DFT results

formula & symmetry & case & experiment & method & remark & result \\
\hline
SrTiO3 & P4mm & - & SrTiO3 (Pm-3m): smallest direct gap 3.85 eV (spectroscopic ellipsometry at room temperature) & DFT-HSE06 & - & computed lowest direct bandgap 3.698 eV \\
CrBr3 & - & sheet & - & DFT-HSE06 & - & largest atomic spin magnetic moment 3.119 Bohr magnetons \\
Mg3CdNi2Te6 & Pm, monoclinic & - & - & DFT-PBE & - & formation energy from the elements -0.4 eV per atom \\
Pb2ZrSnO6 & P4/mmm, tetragonal & - & - & SevenNet-0 (machine-learned potential) & - & average volume per atom 14 Å³ per atom \\
ZnCu2SnO4 & P4mm & at 3 GPa & - & DFT (LDA) & doubtful & electronic density of states near the Fermi level (within about 0.2 eV) 0.337 states/eV per atom \\
Ti5Nb2N7 & C2/m & - & - & PET-OMat-S (machine-learned potential) & - & modulus of rigidity (Hill average) 140.7 GPa; polycrystalline Young's modulus (Hill) 360.5 GPa \\
In2AlSbAs2 & Imm2, orthorhombic & - & - & DFT-PBE & without LO-TO splitting & highest phonon wavenumber at q = 0 (without LO–TO splitting) 318 cm^-1 \\
WMo6C7 & Cm, monoclinic & +2% biaxial strain in the (100) plane & - & DFT-PBE & - & electronic density of states near the Fermi level (within about 0.4 eV) 0.236 states/eV per atom; E_strained − E_unstrained 18.33 meV atom⁻¹; mean in-plane normal stress in the tension-positive convention 13.56 GPa \\
alpha-magnesium chloride & - & +3% biaxial strain in the (0001) plane & unstrained MgCl2 (R-3m): volume 21.88 Å³/atom (diffraction) & PBEsol+D3(BJ) & - & average volume per atom 22 Å³ per atom \\
Sc2Se2Te & - & 2D sheet, on the lattice of Ga2Se2Te & - & DFT-HSE06 & - & ionisation energy 5.4 eV \\
VSnSe4 & P2/m, monoclinic & - & - & r2SCAN+rVV10 & - & electronic density of states near the Fermi level (within about 0.2 eV) 0.546 states/eV per atom; electron spin polarization in an energy window around E_F 56.86 %; largest atomic spin magnetic moment 1.393 Bohr magnetons \\
In3GaTeSe3 & P3m1, trigonal & +1% uniaxial strain along [11-20] & - & PBE+D3(BJ) & - & unit cell dimension a 4.047 angstrom; c-axis lattice parameter 16.50 angstrom; density ρ 5.491 g cm⁻³; ⟨d_NN⟩ 2.653 angstrom; shortest In–neighbor distance in the first coordination shell 2.619 angstrom; longest center-to-vertex distance in the In coordination polyhedron 2.792 angstrom \\
Al3P2As & P3m1, trigonal & - & - & DFT-PBE & - & computed lowest direct bandgap 2.320 eV \\
rhombohedral molybdenum disulphide & - & -1% uniaxial strain along [0001] & - & DFT (LDA) & - & E_strained − E_unstrained 0.331 meV atom⁻¹; uniaxial stress (tension positive) -0.649 GPa \\
NbPtS4 & C2/m, monoclinic & at 3 GPa & - & PBE+D3(BJ) & - & unit cell dimension a 22.22 angstrom; cell length b 3.448 angstrom; c-axis lattice parameter 5.850 angstrom; density ρ 6.190 g cm⁻³; ⟨d_NN⟩ 2.346 angstrom; mean bond length between the Nb site and its 6 nearest neighbours 2.469 angstrom \\
ordered Hf0.5Ti0.5O2 & P-4m2, tetragonal & on the lattice of HfZrO4 & - & DFT-PBEsol & without LO-TO splitting & highest phonon wavenumber at q = 0 (without LO–TO splitting) 626 cm^-1 \\
cubic perovskite barium zirconate & - & +3% biaxial strain in the (001) plane & unstrained BaZrO3 (Pm-3m): volume 14.73 Å³/atom (diffraction) & rigid-ion Morse (force field) & - & average volume per atom 15 Å³ per atom \\
InGaAlP3 & P3m1 & - & - & DFT-PBEsol & - & unit cell dimension a 3.956 angstrom; c-axis lattice parameter 9.702 angstrom; density ρ 3.845 g cm⁻³; ⟨d_NN⟩ 2.384 angstrom \\
WMoSe2Te2 & P3m1, trigonal & -1.5% biaxial strain in the (0001) plane, other dimensions held & - & PBE+D3(BJ) & - & ⟨d_NN⟩ 2.587 angstrom; shortest Mo–neighbor distance in the first coordination shell 2.524 angstrom; longest center-to-vertex distance in the Mo coordination polyhedron 2.698 angstrom \\
Ga2InP3 & P3m1 & -2.25% biaxial strain in the (0001) plane & - & PET-OMAD-S (machine-learned potential) & - & average volume per atom 21 Å³ per atom \\
baddeleyite titanium dioxide & - & - & TiO2 (anatase, I41/amd): smallest direct gap 3.5 eV & HSE03 & - & computed lowest direct bandgap 3.477 eV \\
YScGaN3 & I4mm, tetragonal & - & - & DFT-PBEsol & - & average electron effective mass 0.26 m_e \\
B11 ZrAg & P4/nmm & - & - & MACE-MPA-0 (machine-learned potential) & doubtful: it relaxed to a cell whose proportions differ from the given one's by over 8% & frequency of the lowest Γ-point optical mode (negative values denote imaginary frequencies) 117.1 cm^-1 \\
ordered Sn0.5Si0.5O2 & Cmmm, orthorhombic & +2% biaxial strain in the (001) plane & - & rigid-ion Morse (force field) & - & frequency of the lowest Γ-point optical mode (negative values denote imaginary frequencies) -202.4 cm^-1 \\